Simulation summary

At the hybrid DFT (HSE06) level, Mg2SnSiAs4 in I-4 (-1% biaxial strain in the (100) plane) shows an onset of strong absorption (10 per μm) of 2.678 eV, a reflectance at 589 nm of 29.87 %, a refractive index at 589 nm of 3.409, an extinction coefficient at 589 nm of 0.073, a refractive index at 193 nm of 1.797 and an extinction coefficient at 193 nm of 2.388.
According to DFT (LDA), RbAlS2 in No. 71 has a hole mass (harmonic mean over directions) of 1.015 m_e.
According to rev-vdW-DF2, NbW2S3Se3 in No. 156 has a density of states within about 0.2 eV of the Fermi level of 0.314 states/eV per atom.
According to r2SCAN+rVV10, AgNiRhCl6 in No. 162 has a density of 4.171 g/cm³, a mean distance to the nearest neighbour of 2.381 Å, a lattice constant a of 6.205 Å, a lattice constant c of 11.52 Å and a mean distance from the Ag site to its 3 nearest neighbours of 2.427 Å.
According to DFT (r2SCAN), BaSrSnO4 in No. 63 has a formation energy of -2.65 eV per atom.
According to DFT (r2SCAN), Hg5S2SeTe2 in C2/m (on the lattice of Sn5S2SeTe2) has a mean distance to the nearest neighbour of 2.718 Å and a mean distance from the Hg site to its 6 nearest neighbours of 3.053 Å.
At the hybrid DFT (HSE06) level, Cd2Zn2Se3Te in No. 5 shows a calculated smallest direct gap of 1.814 eV.
According to DFT (LDA), Y2MnNi4As3 in No. 115 (at the lattice parameters of Y2MnNi4P3) has a magnetic moment of 0.29 μB per atom.
At the DFT (PBEsol) level, Ba2Si3Ge in Imm2 shows a volume of 25.1 Å³ per atom.
According to DFT (PBEsol), Mo3Co3Al2 in No. 155 has a volume of 13.1 Å³ per atom.
According to GFN1-xTB (tight binding), WRu8 in No. 139 has a lowest optical phonon at the zone centre (negative if imaginary) of 91.44 cm⁻¹.
At the MACE-MPA-0 (machine-learned potential) level, Hf2NiSi3 in No. 69 shows a bulk modulus of 147 GPa.
According to SCAN, Y5P4Sb in No. 166 (-4.5% (10-10) biaxial strain) has a calculated band gap of 0.00 eV.
According to DFT (PBEsol), cubic LaTiO3 in Pm-3m has a volume of 11.9 Å³ per atom. Experiment gives it a volume of 12.05 Å³/atom (diffraction).
At the hybrid DFT (HSE06) level, Rb2CuCrI6 in No. 164 shows a formation energy of -1.03 eV per atom.
According to WC, TaMo2B2 in No. 127 (+2.4% (001) biaxial strain) has a density of states within about 0.2 eV of the Fermi level of 0.571 states/eV per atom.
According to PET-OMat-S (machine-learned potential), MgCo3V4O12 in Im-3 has a lowest optical phonon at the zone centre (negative if imaginary) of -206.7 cm⁻¹.
At the hybrid DFT (HSE06) level, SrPb4Se4S in Immm (-2% biaxial strain in the (100) plane) shows a longest distance from Se to its first shell of neighbours of 3.090 Å and a strain normal to the (100) plane of 1.532 %.
At the hybrid DFT (HSE06) level, ZrMoS2Te2 in No. 187 (at the lattice parameters of TiMoS2Te2) shows a calculated band gap of 0.00 eV.
At the LAK level, Al4As3N in No. 221 shows a density of states within about 0.2 eV of the Fermi level of 0.283 states/eV per atom.
According to HSE03, C10H4N4S4 in No. 14 (remark: doubtful) has a hole mass (harmonic mean over directions) of 1.095 m_e.
At the vdW-DF-C09 level, V2Pt3S3Se7 in No. 156 shows a density of states within about 0.4 eV of the Fermi level of 0.461 states/eV per atom, a spin polarisation near the Fermi level of 68.09 % and a largest spin moment on one atom of 1.426 μB.
At the DD-r2SCANH level, KMnCl3 in No. 221 (under 2 GPa) shows a calculated band gap of 6.94 eV.
At the hybrid DFT (HSE06) level, CsScMnI6 in P312 shows a magnetic moment of 0.56 μB per atom.
At the HSEsol level, GeTiO3 in No. 99 shows a calculated smallest direct gap of 4.021 eV and a hole mass (harmonic mean over directions) of 0.653 m_e.
According to PET-MAD-S 1.6 (machine-learned potential), Be2Hf in No. 191 (+0.75% axial strain in the [11-20] direction) has an energy relative to the unstrained cell of 0.376 meV/atom and a uniaxial stress, positive in tension of 1.271 GPa.
At the DFT (PBEsol) level, CoPtSi in No. 129 (-2.25% uniaxial deformation along [001], cell otherwise fixed) shows a density of states within about 0.2 eV of the Fermi level of 0.760 states/eV per atom, an energy relative to the unstrained cell of 7.724 meV/atom and a uniaxial stress, positive in tension of -9.084 GPa.
At the DFT (r2SCAN) level, Cr3FeCo4 in No. 139 (-1.5% (001) biaxial strain) (remark: doubtful) shows a magnetic moment of 0.00 μB per atom.
At the MACE-MPA-0 (machine-learned potential) level, PbNiO3 in No. 221 (remark: without LO-TO splitting) shows a highest zone-center phonon of 521 cm⁻¹.
At the PET-OMat-S (machine-learned potential) level, Ba2InAl in No. 160 shows a lowest optical phonon at the zone centre (negative if imaginary) of 27.40 cm⁻¹.
According to MN15-L, Ga2B4As3Sb3 in No. 156 has a hole mass (harmonic mean over directions) of 0.226 m_e.
According to CHGNet 0.3.0 (machine-learned potential), Np2Pd2In in No. 127 (remark: not the ground state; doubtful: it relaxed to a cell whose proportions differ from the given one's by over 8%) has a bulk modulus of 93 GPa.